DFT results

Within PBE0@PBE, Sr2HfPbO6 (Fm-3m) (at 4.5 GPa) is found to have a calculated band gap of 5.27 eV.

Within HSE06, BaSrHf2O6 (P4/mmm) is found to have a calculated smallest direct gap of 5.509 eV.

Within SevenNet-0 (machine-learned potential), Ga₈P₃As₂Sb₃ (Pm) is found to have a volume of 24.5 Å³/atom.

Experimentally, KF (rock-salt, Fm-3m) at ambient pressure has a band gap of 11.0 eV (approximate). rocksalt potassium fluoride (8 GPa) was studied in PBE, where its calculated smallest direct gap equals 6.992 eV.

Within PBEsol, tantalum dioxide chloride (P4/mmm) (remark: doubtful) is found to have an electron effective mass of 0.38 m_e.

A sheet of MoW₂Se₆ was studied in HSE06@PBE, where its ionization potential equals 5.31 eV.

A sheet of Mo₃S₄Se₂ was studied in HSE06, where its calculated band gap equals 2.27 eV.

Within PBE, Li2Sr2PAs (Pmm2) is found to have a lowest optical phonon at the zone centre (negative if imaginary) of 69.37 cm⁻¹.

Within r2SCAN, BiSrBaCl (P4/mmm) (remark: without LO-TO splitting) is found to have a highest zone-center phonon of 119 cm-1.

SnSi₅C₆ (Pm) ((001) biaxial strain, ε∥ = +1.5%, ε⊥ = 0) was studied in GLLB-SC, where its calculated smallest direct gap equals 2.256 eV.

Within r2SCAN, TaSiC₂ (P6₃mc) is found to have a density of states within about 0.2 eV of the Fermi level of 0.334 states/eV per atom.

Mn₃VO₈ (Pmmm) (biaxially strained by +0.5% in the (010) plane) was studied in LDA, where its density of states within about 0.4 eV of the Fermi level equals 0.358 states/eV per atom, its spin polarisation near the Fermi level equals 4.74 % and its largest spin moment on one atom equals 2.490 μB.

Within PW91, Pt₄SiGe₃ (Pm) (remark: doubtful: it includes the strain energy of another functional's geometry) is found to have a formation energy of -0.45 eV/atom.

h-boron nitride (P6₃/mmc) (uniaxial strain ε = +3% along [11-20]) was studied in rev-vdW-DF2, where its energy relative to the unstrained cell equals 19.75 meV/atom and its uniaxial stress, positive in tension equals 23.42 GPa.

In the lab, unstrained ZrTiBa2O6 (alloy, Pm-3m) shows a band gap of 3.3 eV (diffuse reflectance). Within LAK, ZrTiBa₂O₆ (P4/mmm) (uniaxial strain ε = +1% along [100]) is found to have a calculated band gap of 2.82 eV.

CuLi₂TeS₃I (Cm) (biaxially strained by -1% in the (010) plane) was studied in PET-OMat-S (machine-learned potential), where its volume equals 23.7 Å³/atom.

Ni₇Co₂Fe₃ (P-4m2) (biaxially strained by +2.4% in the (001) plane) was studied in r2SCAN, where its volume equals 11.0 Å³/atom.

Within PET-OMat-S (machine-learned potential), monoclinic gallium sesquioxide (uniaxial strain ε = +4.5% along [100]) is found to have an energy relative to the unstrained cell of 9.309 meV/atom and a uniaxial stress, positive in tension of 5.998 GPa.

Within PBE, a sheet of ZrSSe (both in-plane lattice constants changed by +1%) is found to have a hole mass (harmonic mean over directions) of 0.204 m_e.

lithium hexafluoroaurate (R-3) ((0001) biaxial strain, ε∥ = +1.6%, ε⊥ = 0) was studied in LDA, where its energy relative to the unstrained cell equals 1.919 meV/atom and its mean in-plane stress, positive in tension equals 1.756 GPa.

Within PBEsol, HfTiO4 (Pmn21) is found to have a longest distance from Hf to its first shell of neighbours of 2.079 Å.

In₅P₃As₂ (R3m) (biaxially strained by +2.4% in the (0001) plane) was studied in PBEsol, where its volume equals 27.4 Å³/atom.

Within PBEsol, Al₂InAs₃ (P3m1) (+2.4% strain along [0001], no Poisson relaxation) (remark: without LO-TO splitting) is found to have a highest zone-center phonon of 349 cm-1.

Within PBEsol, Sn₂CuAu (P3m1) (uniaxial strain ε = +1% along [0001]) is found to have a density of states within about 0.4 eV of the Fermi level of 0.330 states/eV per atom.

Within PBE+U, CrKSi₃O₈ (P-1) is found to have a calculated gap between filled and empty bands at the mesh's k-points, which can be wider than the band gap (0 if under 0.1 eV) of 2.73 eV.

Within CHGNet 0.3.0+D3(BJ) (machine-learned potential), Al₄SbAs₃ (P-43m) (uniaxial strain ε = -1.5% along [001]) is found to have a volume of 23.7 Å³/atom.

WSSe (P-6m2) (biaxially strained by -2% in the (0001) plane) was studied in PBE+D3(BJ) (remark: doubtful), where its hole mass (harmonic mean over directions) equals 0.640 m_e.

In the lab, CaS (Fm-3m) shows a = 5.69 Å (cubic) and a density of 2.58 g/cm³ (oldhamite, cubic). Within r2SCAN, rock-salt CaS (Fm-3m) is found to have a lattice constant a of 5.704 Å, a density of 2.582 g/cm³, a mean distance to the nearest neighbour of 2.852 Å, a shortest distance from S to its first shell of neighbours of 2.852 Å and a longest distance from S to its first shell of neighbours of 2.852 Å.

delta-molybdenum mononitride (P6₃mc) was studied in BLYP, where its density of states within about 0.4 eV of the Fermi level equals 0.405 states/eV per atom.

YScO3 (P2/m) was studied in SevenNet-0 (machine-learned potential), where its volume equals 12.7 Å³/atom.

Within PBE+U, AgCr₆Li₂O₁₂ (P-3) is found to have a largest spin moment on one atom of 2.740 μB.

Within r2SCAN, akimotoite (magnesium metasilicate) (remark: doubtful) is found to have a hole mass (harmonic mean over directions) of 2.259 m_e.